DFT results

BEEF-vdW predicts that B substituting for C (B_C) (next to 3 Si and 1 W) in C6Si5W in P2 (sublattice concentration 1/12) has a density of states within about 0.4 eV of the Fermi level of 0.356 states/eV per atom.
DFT (PBEsol) gives the (010) face of Ge4NiPt5 in Amm2 (3.5 Å thick layer) an ionization potential of 4.9 eV.
r2SCAN meta-GGA predicts that the (001) face of Cr5MnTa6 in Immm (19.4 Å thick layer) has a mean distance to the nearest neighbour of 2.633 Å, a distance between the film's outermost nuclei of 17.30 Å and a shortest distance between two atoms of 2.594 Å.
r2SCAN meta-GGA predicts that InLa4Zn2 in R-3m has a density of states within about 0.4 eV of the Fermi level of 1.037 states/eV per atom.
DFT (PBEsol) gives Au2Nb in Cmmm an elastic Debye temperature of 286.4 K.
r2SCAN meta-GGA predicts that Si substituting for P (8-fold site) in WP2 in C2/m (1 in 24) has a lattice constant a of 8.514 Å, a lattice constant b of 3.190 Å, a lattice constant c of 7.459 Å, a mean distance from the doped site to its 8 nearest neighbours of 2.634 Å and a change in volume per atom of 0.160 %.
RS-DDH+SOC predicts that Pb substituting for Si (Pb_Si) in Cu2MgSe4Si in Pmn2_1 (sublattice concentration 1/4) has a calculated widest gap near the Fermi level of 1.246 eV and a calculated gap between filled and empty levels of 1.246 eV.
r2SCAN meta-GGA predicts that an isolated sheet of Cl2CrO2Tl in Pmm2 (1L) (remark: doubtful) has an ionization potential of 6.9 eV.
DFT (PBEsol) predicts that the (11-20) face of CGe3Si6 in R3m (5.6 Å thick layer) (remark: doubtful: the cells may differ in a second way, such as a distortion that only some of them made, so their differences needn't come from the stated change) has a surface energy of 0.9 J/m².
DFT (PBEsol) gives MgTaPt2 in P4/mmm a lowest optical phonon at the zone centre (negative if imaginary) of 90.58 cm⁻¹.
DFT (PBEsol) gives CaSi3Zn4 in P4/mmm a formation energy of -0.2 eV per atom.
r²SCAN+D3(BJ)-ATM gives the (101) face of Cu3O6Sr2Y in P4/mmm (3.6 Å thick layer) (remark: doubtful: it includes the strain energy of another functional's geometry) a surface energy of 1.1 J/m².
HSE06 hybrid DFT predicts that MoSe4Sn in Cm (remark: doubtful: it includes the strain energy of another functional's geometry) has a formation energy of -0.2 eV per atom.
PET-OMat-S (machine-learned potential) gives Mo2PdPt7W2 in Pmm2 a volume of 15 Å³ per atom.
r2SCAN meta-GGA gives NbMoIr4Al2 in P4/mmm a calculated band gap of 0.0 eV.
r2SCAN meta-GGA gives Pd substituting for Co (Pd_Co) (14-fold site) in Co17Y2 in R-3m (sublattice concentration 1/34) a lattice constant a of 8.309 Å, a lattice constant c of 12.12 Å, a mean distance from the doped site to its 14 nearest neighbours of 2.673 Å and a change in volume per atom of 1.239 %.
Measurements on bulk Cu3Sn (Cmcm) find a band gap of 0 eV (metallic, no gap). HSE06 hybrid DFT gives the (311) surface of Cu3Sn in Pm-3m (10.3 Å film) a calculated band gap of 0.0 eV.
r2SCAN meta-GGA gives the (11-20) face of InSn2Te3 in P-3m1 (8.8 Å thick layer) a mean distance to the nearest neighbour of 2.935 Å, a distance between the film's outermost nuclei of 7.492 Å and a shortest distance between two atoms of 2.828 Å.
HISS predicts that Sb substituting for As (Sb_As) in As2BaNbNi in I-4m2 (sublattice concentration 1/10) has a density of states within about 0.4 eV of the Fermi level of 0.482 states/eV per atom.
PET-MAD-S 1.6 (machine-learned potential) gives Y5Cu4Ga in P4/mmm a lowest optical phonon at the zone centre (negative if imaginary) of 40.05 cm⁻¹.
AM05 predicts that P substituting for O (P_O) in alpha-cristobalite germanium(IV) oxide in P4_12_12 (sublattice concentration 1/16) (remark: doubtful: it includes the strain energy of another functional's geometry) has a substitution energy of 4.3 eV.
r2SCAN meta-GGA predicts that Zn substituting for Al (site 1 of 2) in GaAl4N2P3 in I-4m2 (1 in 20) (remark: doubtful) has a net spin moment of the cell of 0.333 μB and a largest spin moment on one atom of 0.037 μB.
r2SCAN meta-GGA predicts that HfSiTi in Pnma has a volume of 17 Å³ per atom.
HSE06 hybrid DFT gives In2NiY in Cmcm (remark: doubtful: it includes the strain energy of another functional's geometry) a formation energy of -0.6 eV per atom.